Computed values

CaAuGa (Pnma, #62) by DFT (r2SCAN) => mean atomic volume 21.2 A^3/atom [observed: volume = 21.31 Å³/atom (diffraction)]
C11H12FAtN4O3 (P1) by DFT (LDA) => mean atomic volume 9.4 A^3/atom
Sr2Sc2O5 (P4/mmm, #123) by MACE-MPA-0+D3(BJ) (machine-learned potential) => mean atomic volume 14.5 A^3/atom
Cu6SbSn (P-6m2, #187) by HISS => mean atomic volume 14.5 A^3/atom
GdZrSb (I4/mmm, #139) by PET-OMat-S (machine-learned potential) => mean atomic volume 26.1 A^3/atom
SnPb2STe2 (Imm2, #44) by DFT (PBEsol) => mean atomic volume 30.0 A^3/atom
RbRuS2 (C2/c), at 1.5 GPa by DFT (r2SCAN) => mean atomic volume 24.8 A^3/atom
HfV2C (Cmcm, #63) by DFT (r2SCAN) => mean atomic volume 12.6 A^3/atom
zinc-blende GaN, -1.6% uniaxial strain along [110] by DFT (LDA) => mean atomic volume 11.4 A^3/atom [observed: unstrained GaN (P63mc): volume = 11.52 Å³/atom (diffraction)]
BaZn2Si2O7 (Cmcm, #63) by DFT (PBEsol) => mean atomic volume 14.0 A^3/atom [observed: BaZn2Si2O7 (Cmc21): volume = 13.93 Å³/atom (diffraction)]
CoV3P4 (Pm, #6) by DFT (r2SCAN) => mean atomic volume 12.9 A^3/atom
CaMgMo2N6 (P1, #1), +2% biaxial strain in the (010) plane by PET-OMAD-S (machine-learned potential) => mean atomic volume 14.1 A^3/atom
Mn2AlGa (P4/mmm, #123) by SevenNet-l3i5 (machine-learned potential) => mean atomic volume 13.3 A^3/atom
PdTa2Ge2 (C2/m) by DFT (r2SCAN) => mean atomic volume 16.4 A^3/atom
hexagonal close-packed Mo by DFT (PBEsol) => mean atomic volume 15.6 A^3/atom [observed: Mo (Im-3m): volume = 15.59 Å³/atom (diffraction)]
HfTi2C4 (Immm, #71) by DFT (r2SCAN) => mean atomic volume 9.5 A^3/atom
Sc2LiGa2 (P4/mbm, #127) by DFT (r2SCAN) => mean atomic volume 19.2 A^3/atom
HfZrSi4C6 (Cm, #8), +2% biaxial strain in the (001) plane by DFT (PBEsol) => mean atomic volume 12.2 A^3/atom
LuCu7O12 (Im-3) by DFT (r2SCAN) => mean atomic volume 9.4 A^3/atom
Cu4Al (R-3m) by WC => mean atomic volume 12.1 A^3/atom
SrMgYTaO6 (F-43m, #216) by DFT (r2SCAN) => mean atomic volume 12.2 A^3/atom
Pd3Si4 (C2/m, #12), +1% biaxial strain in the (001) plane by DFT (r2SCAN) => mean atomic volume 15.9 A^3/atom
Sr2GeO2Te2 (C2/m, #12), at 3 GPa by PET-OMAD-S (machine-learned potential) => mean atomic volume 21.2 A^3/atom
Rb3KMg2Pb2 (Pm, #6) by PET-OMAD-S (machine-learned potential) => mean atomic volume 42.1 A^3/atom